- AgCoI4 in C2: GGA-PBEsol mean distance between the cobalt site and the 4 closest atoms 2.478 angstrom
- Ce3FeSn in Pm-3m: MVS net magnetic moment μ 0.4 Bohr magnetons per atom
- monoclinic C16H10ZnN4S4 in C2, #5, biaxial ε∥ = +2%, (010) plane: r2SCAN+D3(BJ)-ATM directional harmonic mean hole mass ⟨1/mh*⟩⁻¹ 4.371 mₑ, E_strained − E_unstrained 0.363 meV per atom, mean in-plane stress (negative in compression) 0.233 GPa
- monoclinic AuAg2Sn4 in C2/m, #12, biaxial ε∥ = -1.5%, (001) plane: r²SCAN lattice constant a 13.03 angstrom, b lattice parameter 4.364 angstrom, c 5.934 angstrom, volumetric mass density 9.102 g/cm^3, average nearest-neighbor distance 2.810 angstrom, d_min(Au–first shell) 2.773 angstrom
- monoclinic C4O2Se4 in P21/c, #14: EV93 electron band mass 2.04 mₑ
- orthorhombic WV3O8 in Cmmm, #65: PET-OMat-S (machine-learned potential) (remark: without LO-TO splitting) ω_max(Γ) 745 cm⁻¹
- trigonal Au4Ga4Se7Te in P3m1, #156, with the lattice vectors of In4Ga4Se7Te: HSE06+D3(BJ) calculated energy gap 0.0 eV
- BeO in P42/mnm: LDA (VWN) electron band mass 0.61 mₑ
- tetragonal Pt2Ni2GeSi in P4mm, #99: r2SCAN-L ΔHf -0.5 eV atom⁻¹
- In4Ga2Se5S in P3m1, +1.2% uniaxial strain along [1-100]: HSE06+D3 lattice constant a 3.933 angstrom, c 25.09 angstrom, volumetric mass density 5.103 g/cm^3, average nearest-neighbor distance 2.561 angstrom, d_min(S–first shell) 2.522 angstrom, distance from S to its farthest first-shell neighbor 2.529 angstrom
- cubic MnCo2Ge in Fm-3m, #225, biaxial ε∥ = +1.6%, (001) plane: PBEsol+SOC calculated energy gap 0.0 eV; vs experiment: unstrained MnCo2Ge (L21 Heusler, Fm-3m): band gap = 0 eV (metallic, no gap)
- MnAl2TiO6 in R3: rigid-ion Morse (force field) (remark: not the ground state) mean atomic volume 10 Å3/atom